{"formula": "ScGeSbTe4", "sg": "Cmme, #67", "xc": "SevenNet-0 (machine-learned potential)", "cell volume per atom [A^3/atom]": 31}
{"formula": "Pb2HfSnO6", "sg": "P4/mmm, #123", "case": "P = 5 GPa", "xc": "GGA-PBE", "lowest zone-center optical phonon frequency (negative if imaginary) [cm^-1]": -100.8}
{"formula": "NaNiVO4", "sg": "Cmcm, #63", "xc": "PBE+U", "magnetic moment [Bohr magnetons per atom]": 0.0}
{"formula": "GeNbO4", "sg": "R-3m", "xc": "GGA-PBE", "calculated band gap [eV]": 0.0}
{"formula": "PtS2", "sg": "P-3m1, #164", "case": "(0001) in-plane biaxial strain of -1%", "lab value": "unstrained PtS2 (P-3m1): volume 18.26 Å³/atom (diffraction)", "xc": "MACE-MPA-0+D3(BJ) (machine-learned potential)", "remark": "doubtful: it relaxed to a cell whose proportions differ from the given one's by over 8%", "cell volume per atom [A^3/atom]": 18}
{"formula": "Cu2O", "sg": "Pn-3m", "case": "+3% biaxial strain in the (001) plane", "lab value": "unstrained Cu2O (Pn-3m): band gap 2.2 eV (0 K)", "xc": "GW (G0W0@LDA)", "calculated band gap [eV]": 1.2}
{"formula": "ordered Ge0.125Si0.875", "sg": "P-43m, #215", "case": "(001) in-plane biaxial strain of -1.2%", "xc": "Tersoff (force field)", "remark": "without LO-TO splitting", "maximum zone-center phonon frequency (no LO-TO splitting) [cm^-1]": 537}
{"formula": "Na3RbF4", "sg": "Imma", "case": "Imma order with 50% unlike pairs", "xc": "PBE+D3", "formation energy [eV/atom]": -2.6}
{"formula": "Ni7Si4", "sg": "P-6m2, #187", "case": "(0001) in-plane biaxial strain of -0.5%", "xc": "WC", "average DOS within approximately ±0.4 eV of the Fermi level [states/eV per atom]": 0.472}
{"formula": "MoReSSe3", "sg": "P3m1, #156", "case": "P = 4 GPa", "xc": "PBE+D3(BJ)", "average DOS within approximately ±0.2 eV of the Fermi level [states/eV per atom]": 0.482}
{"formula": "WPI", "sg": "P-6m2, #187", "xc": "PBE+D3(BJ)", "cell volume per atom [A^3/atom]": 20}
{"formula": "Y2Se3", "sg": "Pnma, #62", "lab value": "Y2Se3 (Fddd): density 5.13 g/cm³", "xc": "rev-vdW-DF2", "lattice constant a [angstrom]": 11.10, "lattice parameter b [angstrom]": 4.005, "c-axis length [angstrom]": 10.89, "crystallographic density Dx [g/cm³]": 5.687, "average nearest-neighbor distance [angstrom]": 2.890, "shortest Y–neighbor distance in the first coordination shell [angstrom]": 2.869}
{"formula": "Ga3As2Sb", "sg": "Cm, #8", "xc": "GGA-PBE", "shortest Ga–neighbor distance in the first coordination shell [angstrom]": 2.477, "d_max from Ga to its first coordination shell [angstrom]": 2.663}
{"formula": "Ru2NiCu", "sg": "Cm, #8", "case": "in the unit cell of Co2NiCu", "xc": "DFT-LDA", "average nearest-neighbor distance [angstrom]": 2.373, "average Ru-site bond length (12 nearest neighbors) [angstrom]": 2.446}
{"formula": "Au", "sg": "Fm-3m, #225", "lab value": "C11 186 GPa (single crystal, 298 K, adiabatic), Poisson's ratio 0.44 (annealed), longitudinal speed of sound 3.24 km/s (polycrystal, 295 K)", "xc": "GGA-PBEsol", "remark": "doubtful", "elastic stiffness c11 [GPa]": 193.9, "VRH Poisson's ratio": 0.433, "polycrystalline longitudinal sound velocity [km/s]": 3.290}
{"formula": "Ca3TiCAs2", "sg": "P-6m2", "xc": "r2SCAN meta-GGA", "formation energy [eV/atom]": -0.6}